Calculated properties

crystal & space group & method & volume per atom [Å^3/atom] & measured \\
\hline
SrCrP2O7 & P21/c & r²SCAN+U & 13 & volume 12.87 Å³/atom (293 K, diffraction) \\